Simulation summary

Rb3Cs3Cd6AsP5 (P31m), -2.25% uniaxial strain along [1-100], other dimensions held by r²SCAN → energy relative to the unstrained cell 4.871 meV/atom, uniaxial stress, positive in tension -2.049 GPa
trigonal KMoOsO$_6$ (P312, #149) by r²SCAN → computed band gap 0.2 eV
tetragonal CrCo$_3$ (I4/mmm, #139), +1% biaxial strain in the (001) plane, other dimensions held by GGA-PBEsol (remark: doubtful) → net magnetic moment 0.4 μB per atom
Fe2Mg2OTe3 (P-4m2), spins parallel by N12 → net magnetic moment 0.6 μB per atom
rock-salt ZnO (Fm-3m), -0.75% uniaxial strain along [001] by PET-OMat-S (machine-learned potential) → volume 10 Å³ per atom [measured: unstrained ZnO (P63mc): volume 11.90 Å³/atom (293 K, diffraction)]
rhombohedral AuMnO$_2$ (R$\bar{3}$m, #166) by GGA-PBEsol → net magnetic moment 1.0 μB per atom
monoclinic C$_6$Cl$_2$N$_4$S$_2$ (P2$_1$/c, #14), at 2 GPa by r2SCAN+D3(BJ)-ATM → hole mass (harmonic mean over directions) 3.005 m_e
tetragonal V$_3$Al (P4/mmm, #123) by SOGGA → formation energy -0.1 eV per atom
tetragonal MnPtNi$_2$N (P4/mmm, #123), spins parallel by GGA-PBEsol → lattice constant a 3.769 Å, lattice constant c 3.827 Å, density 11.65 g/cm³, mean distance to the nearest neighbour 2.047 Å
monoclinic Mn$_3$IrRhTe$_8$ (Cm, #8), at 4 GPa by HSEsol (remark: doubtful: it relaxed to a cell whose proportions differ from the given one's by over 8%) → volume 23 Å³ per atom
orthorhombic Cu$_5$AuAg$_2$In$_6$Sn$_2$ (Fmm2, #42), +2.4% biaxial strain in the (010) plane by PET-OMAD-S (machine-learned potential) → volume 19 Å³ per atom
trigonal Pb$_5$SnSe$_6$ (P$\bar{3}$m1, #164), +3% uniaxial strain along [0001] by PET-OMAD-S (machine-learned potential) → volume 28 Å³ per atom
trigonal Pb$_2$VMo$_2$Se$_{10}$ (P$\bar{3}$m1, #164) by rVV10 → volume 24 Å³ per atom
VNb3Mo3Al (R3) by HSE → density of states within about 0.2 eV of the Fermi level 0.430 states/eV per atom
tetragonal K$_2$LaNb$_5$O$_{15}$ (P4/mbm, #127), -3.6% biaxial strain in the (001) plane by r²SCAN → hole mass (harmonic mean over directions) 3.256 m_e, energy relative to the unstrained cell 41.49 meV/atom, mean in-plane stress, positive in tension -14.25 GPa
trigonal PbZn$_7$O$_8$ (P3m1, #156) by MS0 → mean electron effective mass 0.62 electron masses